Computed values

PBEsol run on Li2Sr [Fd-3m], Na substituting for Sr, 1 in 16 finished: substitution energy = 0.04 eV
r²SCAN run on Al3 Ru2 [I4/mmm], Hg_Al (next to 6 Al and 8 Ru), 1 out of 15 finished: lattice constant a = 3.106 Å, lattice constant c = 14.33 Å, mean distance from the doped site to its 14 nearest neighbours = 2.853 Å, change in volume per atom = 2.302 %
r²SCAN run on Au1 Cu1 Sn2 (11-20) [P-6m2], slab thickness = 10.6 Å (remark: doubtful: it includes the strain energy of another functional's geometry) finished: surface energy = 0.76 J/m2
PBE run on Al2 Mg1 O4 [I4₁/amd], Sb_Mg, 1 out of 4 finished: net spin moment of the cell = 0.999 μB, largest spin moment on one atom = 0.254 μB
PBE run on Ge3 Pb1 Si2 [Pmn2₁] finished: density of states within about 0.4 eV of the Fermi level = 0.084 states/eV per atom
PW91 run on Bi2 Ca1 Mg2 (0001) [P-3m1], slab thickness = 7.6 Å finished: electron affinity = 2.97 eV
PBE+D3(BJ) run on In4Te2SeS [Pm], sheet, 2 layers finished: ionization energy = 5.30 eV
PBE run on La1 O3 Y1 (11-20) [P-3m1], slab thickness = 3.8 Å finished: electron affinity = 0.88 eV
rev-vdW-DF2 run on 2H-WSSe finished: calculated widest gap near the Fermi level = 0.887 eV, calculated gap between filled and empty levels = 0.887 eV; vs experimental value: WSSe (P3m1): optical gap 1.89 eV (film, 1 layer, 4 K, reflectance contrast and photoluminescence)
r2SCAN+D3(BJ) run on Ge2 N4 Si1 [I-42d], V_Si×, 28 atoms per supercell, pure elements as reference (remark: doubtful: it includes the strain energy of another functional's geometry) finished: defect formation energy = 10.63 eV
MACE-MPA-0 (machine-learned potential) run on Cr8 Nb3 Ta1 [P3m1] finished: shear modulus (Hill average) = 67.09 GPa, Young's modulus (Hill average) = 181.8 GPa, highest zone-centre vibration of the computed cell = 276.9 cm⁻¹, energy of mixing from TaCr2 and NbCr2 in the P63/mmc structure = 1.624 meV/atom, Poisson's ratio (Hill average) = 0.355, longitudinal speed of sound in a polycrystal = 5.891 km/s
PBEsol run on O2 Zr1 (100) [P4₂/nmc], slab thickness = 10.8 Å finished: electron affinity = 2.37 eV; vs experimental value: O2 Zr1 (phase not stated): electron affinity 2.5 eV
LDA run on ZnSiN2 [P3m1], (11-20) surface, 4.6 Å film finished: surface energy = 1.92 J/m2
PBE run on Hf1 Mo1 O5 [Pmn2₁] finished: mean electron mass = 1.08 m_e
r²SCAN run on B19 WIr (100), slab thickness = 8.9 Å finished: mean distance to the nearest neighbour = 2.631 Å, distance between the film's outermost nuclei = 6.622 Å, shortest distance between two atoms = 2.623 Å
PBE run on C1 Ge1 Pb1 Si1 [P3m1], Sb_Ge, x_Sb = 11.1% finished: density of states within about 0.4 eV of the Fermi level = 0.211 states/eV per atom
LDA run on C5 Si4 Sn1 [Cm] finished: calculated widest gap near the Fermi level = 1.024 eV, calculated gap between filled and empty levels = 1.024 eV
PBEsol run on Al3 As2 Ga1 Sb2 [Pm] finished: Vickers hardness (empirical estimate) = 4.953 GPa, longitudinal speed of sound in a polycrystal = 4.900 km/s, transverse speed of sound in a polycrystal = 2.741 km/s, elastic Debye temperature = 307.2 K
PBEsol run on RuNiGe2 [Pmn21] (remark: without LO-TO splitting) finished: top optical phonon = 313 cm-1
PBE run on As1 Nb2 P1 [Imm2] finished: volume = 16.9 Å³/atom
MS2 run on CdNi2O4 [I41/amd] finished: net moment = 0.29 μB/atom
PBE0 run on Ga2 S2 Te1 [I4₁md], Pb_Ga, 1 out of 12 (remark: doubtful) finished: calculated widest gap near the Fermi level = 1.379 eV
PBEsol run on Al5 In1 N6 [R3], V_Al× (site 1 of 3), 24 atoms per supercell finished: net spin moment of the cell = 3 μB, largest spin moment on one atom = 0.256 μB
PBEsol run on HfNbCN [R3m], Zr substituting for Nb, 1 in 7 finished: density of states within about 0.4 eV of the Fermi level = 0.299 states/eV per atom